1. cubic AlFe5S8 (F-43m): DFT (r2SCAN) magnetic moment per atom 0.93 μB/atom
2. CsBiO2 (C2/c): r2SCAN+rVV10 modulus of elasticity in shear 13.6 GPa, Young's modulus E 35 GPa
3. NdN (P63mc): DFT (r2SCAN) high-frequency dielectric constant ε∞ 6.82, lowest Γ-point optical vibrational wavenumber 129 1/cm, highest optical phonon frequency for q → 0 including the nonanalytic term 564 1/cm, mean wavenumber of the polar vibrational modes 297 1/cm
4. rhombohedral Fe2MnO6Ti (R3): r2SCANh formation energy -2.33 eV per atom
5. TiMoH2S2 (Pmc21), (001) surface: r2SCAN+rVV10 surface energy 0.90 J m⁻²
6. tetragonal As5S3Th4 (P4mm): r2SCAN+rVV10, from the optical spectrum ωp,intra 5.12 eV
7. Pd3Se2 (R32): anisotropic Eliashberg theory in r2SCAN anisotropic Eliashberg Tc (r2SCAN, with any spin-orbit correction) 0.0 K
8. layered LiO2Rh: hybrid DFT (HSE06) valence band complexity factor Nv*K* from HSE06 5.8, smallest principal hole effective mass (HSE06) 2.64 m_e, mh* in the heaviest direction (HSE06) 4.40 m_e, smallest HSE06-calculated vertical energy distance from the hole band to the next band near the VB edge 0.66 eV, assured HSE06 complexity factor for holes 5.8, assured valence-band density of states effective mass at the HSE06 level 9.86 m_e
9. cubic C4ScTa3 (Pm-3m): r2SCAN, from the optical spectrum ωp,intra 6.53 eV
10. trigonal AlGeW (P3212): DFT-PBEsol magnetic moment per atom 0.00 μB/atom
11. monoclinic Ho3Ni2O9Ta (P21/c): r2SCAN+U mean atomic volume 11.4 Å^3/atom
12. trigonal Cd3Na2O6Sn (P3112): DFT (r2SCAN) formation energy -1.56 eV per atom
13. rhombohedral InPTe3Zn3 (R3m), carriers: both: HSE06 with spin-orbit coupling where it matters, averaged at 300 K avg. mh* at the HSE06 level 0.39 m_e
14. monoclinic BiHgMg2Na7O12Te (P2): hybrid DFT (HSE06) theoretical energy band gap 2.77 eV
15. tetragonal Al2AsBi (I-42d): phonons at Γ and the response to a field (r2SCAN+rVV10) εs (AMSET input) 13.0, polar phonon effective energy ħω_eff 38 meV
16. tetragonal AgCu2S4Ta (P-42m): hybrid DFT (HSE06) theoretical energy band gap 2.74 eV
17. Pt3Te4 (P-3m1), spin-orbit: if heavy: the Boltzmann equation for a metal (on r2SCAN's electron-phonon coupling, with PBEsol's spin-orbit correction) ρph(300 K) 33.81 micro-ohm cm, electrical resistivity due to phonon scattering at 300 K in the direction of highest conductivity (r²SCAN plus any spin-orbit coupling correction) 24.68 micro-ohm cm, resistivity anisotropy ρ_max/ρ_min (r2SCAN, with any spin-orbit correction) 5.28, electron mean free path λ at 300 K (r2SCAN, with any SOC correction) 8.5 nm, r2SCAN Drude scattering time τ of electrons at 300 K, including any SOC correction 14.1 fs, r2SCAN resistivity of a square wire of width 8 nm at 300 K, including any spin-orbit correction 43.5 micro-ohm cm; vs experiment: Pt3Te4 (trigonal layered mitrofanovite, R-3m): resistivity = 26 μΩ cm (single crystal, in the basal plane, 295 K, four-point probe)
18. tetragonal GeHg2S2 (P-4m2): r2SCAN+rVV10 bulk modulus B0 26 GPa
19. hexagonal ordered Hf0.25Ti0.75(0001) (P63/mmc): DFT (r2SCAN) electron work function 4.43 eV
20. orthorhombic PbPtSe(010) (Pca21): r2SCAN+rVV10 electron work function 5.43 eV
21. triclinic Ge4O11Te (P-1): DFT (r2SCAN) bulk modulus B0 200 GPa
22. beta-BMn(211): DFT (r2SCAN) electron work function 4.54 eV
23. cubic AuK (Fm-3m): hybrid DFT (HSE06) theoretical direct band gap 2.65 eV
24. RaNbO3 (P63/mmc): DFT (r2SCAN) modulus of elasticity in shear 78 GPa, Young's modulus E 199 GPa